DFT results

potassium calcium zinc phosphide K₂CaZnP₂ in Ibam
functional: r2SCAN+rVV10
volume: 26.1 Å³/atom

Ca2Ni2Si in Immm
functional: r2SCAN
volume: 18.6 Å³/atom

intermetallic LaMg₄Ag in Pmma
functional: r2SCAN
volume: 24.8 Å³/atom

lutetium molybdenum carbide Lu₂Mo₂C₃ in C2/m
functional: r2SCAN
volume: 14.0 Å³/atom

Mg₂Co₅SiB₂ in P4/mbm
functional: r2SCAN
volume: 10.2 Å³/atom

ZrC₅H₅Br₃ in P1̄
functional: r2SCAN+rVV10
volume: 14.5 Å³/atom
observed: volume = 14.62 Å³/atom (150 K, diffraction)

intermetallic Y₂ScCu₂ in P4/mbm
functional: r2SCAN
volume: 22.2 Å³/atom

manganese aluminum germanide Mn₆AlGe in P4/mmm
functional: r2SCAN
volume: 13.6 Å³/atom

BeIn₂Po₄ in I4̄
functional: r2SCAN+rVV10
volume: 34.3 Å³/atom

potassium indium plutonium chloride K₂InPuCl₈ in P2/m
functional: r2SCAN+rVV10
volume: 30.4 Å³/atom

iron protactinium tungsten oxide Fe₂PaWO₈ in I4̄m2
functional: r2SCAN+U
volume: 12.2 Å³/atom

K4PbU3O12 in Im-3m
functional: r2SCAN
volume: 16.6 Å³/atom